Calculations on orthorhombic SnGeSe₂ [Pmc2₁, No. 26] (under biaxial strain of +0.75% in the (001) plane) with r2SCAN+rVV10 yield an orientationally averaged effective hole mass (harmonic average) of 0.383 m₀.
Measurements on KO3Cl (P21/m) find a volume of 17.05 Å³/atom (diffraction). Calculations on KO3Cl [R3m] with PBE yield a V/N of 18.0 A^3/atom.
With PBE+D3(BJ), we obtain for monoclinic ZrPtS₂Se₂ [P2/m, No. 10] a theoretical lowest direct band-gap energy E_dir of 0.574 eV.
Calculations on Li2PtH4 [I4/mmm] with PBEsol yield a V/N of 9.2 A^3/atom.
Calculations on PbSnCl4 [R-3m] with rev-vdW-DF2 yield an elastic stiffness constant C13 of 15.33 GPa, an elastic stiffness constant C33 of 16.12 GPa, an elastic stiffness constant C44 of 9.60 GPa and a Voigt-Reuss-Hill Poisson ratio ν_VRH of 0.317.
Calculations on GeSi2N4 [Pm] with PBE yield a length of lattice vector a of 7.807 Å, a cell length b of 2.987 Å, a c-axis lattice parameter of 7.818 Å, a calculated density of 3.879 g/cm^3, a mean nearest-neighbour (NN) spacing of 1.764 Å and a lattice angle β of the conventional cell of 119.8 deg.
With rigid-ion Morse (force field), we obtain for monoclinic ZnSnO₃ [C2/m, No. 12] a lowest ω_opt(Γ) (< 0 if imaginary) of 84.67 cm^-1.
Calculations on rhombohedral CdMnTe₂ [R-3m, No. 166] with RPBE (remark: doubtful: it includes the strain energy of another functional's geometry) yield a ΔHf of -0.23 eV per atom.
Calculations on ScCu2GaO4 [P-31m] with LDA (remark: doubtful: it includes the strain energy of another functional's geometry) yield an energy relative to the P-3m1 ordering of 11.58 meV atom⁻¹.
In the lab, ZrSiO4 (zircon, I41/amd) shows a density of 4.68 g/cm³ (298 K, approximate). Calculations on ZrSiO4 [Cmmm] with LDA yield a calculated density of 5.019 g/cm^3, a mean nearest-neighbour (NN) spacing of 1.841 Å, a length of lattice vector a of 6.337 Å, a cell length b of 6.506 Å, a c-axis lattice parameter of 2.942 Å and a mean distance d_avg of the 6 nearest atoms from the Zr site of 2.059 Å.
Calculations on monoclinic HfTi₇Si₇Ge [Pm, No. 6] (under biaxial strain of +1.5% in the (001) plane) with AM05 yield a theoretical band-gap energy of 0.00 eV.
With EAM (force field), we obtain for trigonal Ag₃Cu₄Al₃ [P3m1, No. 156] (under biaxial strain of +4.5% in the (0001) plane) a strain energy of 29.69 meV atom⁻¹ and a mean in-plane stress (negative in compression) of 6.154 GPa.